DFT results

SevenNet-0 (machine-learned potential) predicts that orthorhombic Ni3Co2Mn2 [Cmmm, #65] (remark: not the ground state) has a volume of 11.0 Å³ per atom.
HSE06 hybrid DFT gives rhombohedral Ge3Bi2Te6 [R3m, #160] (+1.5% uniaxial strain along [11-20], other dimensions held) a calculated band gap of 0.00 eV. When unstrained Ge3Bi2Te6 (R-3m) is measured, the band gap is 0.24 eV (0 K).
MACE-MPA-0 (machine-learned potential) gives tetragonal ordered LaAs0.125P0.375Sb0.5 [I4/mmm, #139] a bulk modulus of 57 GPa.
LDA+SOC predicts that Ti5Ni3 [Im-3m] has a density of states within about 0.2 eV of the Fermi level of 1.697 states/eV per atom.
SevenNet-0 (machine-learned potential) predicts that rhombohedral copper monoxide [R3m, #160] (+1.6% biaxial strain in the (0001) plane) has an energy relative to the unstrained cell of 2.209 meV/atom and a mean in-plane stress, positive in tension of 1.927 GPa.
DFT (PBEsol) predicts that rhombohedral Al3In2N3P2 [R3m, #160] has a formation energy of -0.41 eV per atom.
MGGAC gives monoclinic Al2Se3S2 [Cm, #8] (-1% uniaxial strain along [010]) (remark: doubtful) a hole mass (harmonic mean over directions) of 3.820 m_e.
r2SCAN+D3(BJ) gives monoclinic P4SO6 [P2_1/c, #14] (at 2 GPa) a lowest optical phonon at the zone centre (negative if imaginary) of 55.41 cm⁻¹.
HSE06 hybrid DFT predicts that zincblende Si0.5Ge0.5 (-1% uniaxial strain along [001]) has a calculated band gap of 0.97 eV. Experiment gives Si0.5Ge0.5 (alloy, amorphous) an optical gap of 1.43 eV (film, hydrogenated a-Si,Ge:H, about 50 at.% Ge, magnetron sputtered, Tauc plot).
B1WC predicts that tetragonal ordered Ba0.5Sr0.5Se0.75Te0.25 [I4/mmm, #139] (at 4 GPa) has a calculated band gap of 2.45 eV.
HSE06 hybrid DFT predicts that orthorhombic AuAgRb8Br6 [Immm, #71] has a calculated smallest direct gap of 2.781 eV.
PET-OMat-S (machine-learned potential) gives orthorhombic Pd11Mn [Immm, #71] (-0.8% biaxial strain in the (001) plane) (remark: not the ground state) an energy relative to the unstrained cell of 0.720 meV/atom and a mean in-plane stress, positive in tension of -0.969 GPa.
CAM-B3LYP gives orthorhombic AgKO2 [Cmcm, #63] (remark: doubtful: it includes the strain energy of another functional's geometry) an energy relative to the Pmmm structure of -25.75 meV/atom.
Stillinger-Weber (force field) predicts that monoclinic ordered Hg0.5Zn0.5Se [Cm, #8] (-0.75% uniaxial strain along [11-20]) has a volume of 25.2 Å³ per atom.
MS1 gives Cd3HgTe4 [Amm2] a calculated band gap of 0.30 eV. Measurements on Cd0.75Hg0.25Te (alloy, F-43m) find an optical gap of 1.03 eV (film, electrodeposited, annealed at 300 C, optical absorption).
PET-OMat-S (machine-learned potential) predicts that tetragonal Co3Cr2 [I4/mmm, #139] (at 20 GPa) has a volume of 10.0 Å³ per atom.
DD-r2SCANH gives cubic Mg6GeO8 [Fm-3m, #225] (-1.6% biaxial strain in the (001) plane) a calculated smallest direct gap of 8.178 eV.
DFT (PBEsol) predicts that CaLaAgSe3 [P21/m] has a median energy of the optical transitions of 4.494 eV and a hole mass (harmonic mean over directions) of 0.861 m_e.
DFT-LDA gives tetragonal AlNi2Mg [P4/mmm, #123] a density of states within about 0.2 eV of the Fermi level of 0.486 states/eV per atom, a mean Fermi velocity of 5.082 10⁵ m/s, a shear modulus (Hill average) of 61.67 GPa, a Young's modulus (Hill average) of 160.4 GPa, an elastic constant C11 of 183.9 GPa and an elastic constant C12 of 106.9 GPa.
AM05 predicts that cubic perovskite thallium manganese trifluoride (+1% uniaxial strain along [001]) has a largest spin moment on one atom of 4.515 μB. In the lab, unstrained TlMnF3 (Pm-3m) shows an ordered moment of 4.9 μB (for Mn, neutron powder diffraction).
PET-OMat-S (machine-learned potential) gives orthorhombic RuMnHf4 [Pmmn, #59] a formation energy of -0.29 eV per atom.
evGW0@r2SCAN gives δ-gallium monoselenide a calculated band gap of 2.12 eV. In the lab, GaSe (P63mc) shows a band gap of 3.5 eV (film, 1 layer, 77 K, scanning tunnelling spectroscopy).
PBEsol+DMFT predicts that monoclinic PtPdSi2S6 [Cm, #8] has a calculated band gap of 1.14 eV.
HSE06+D3 gives rhombohedral zinc aluminum selenide [R-3m, #166] (+3% biaxial strain in the (0001) plane) a calculated smallest direct gap of 1.937 eV, a hole mass (harmonic mean over directions) of 0.736 m_e, an energy relative to the unstrained cell of 16.09 meV/atom and a mean in-plane stress, positive in tension of 3.547 GPa. In experiments on unstrained ZnAl2Se4 (I-4), the band gap is 3.5 eV (single crystal, 298 K).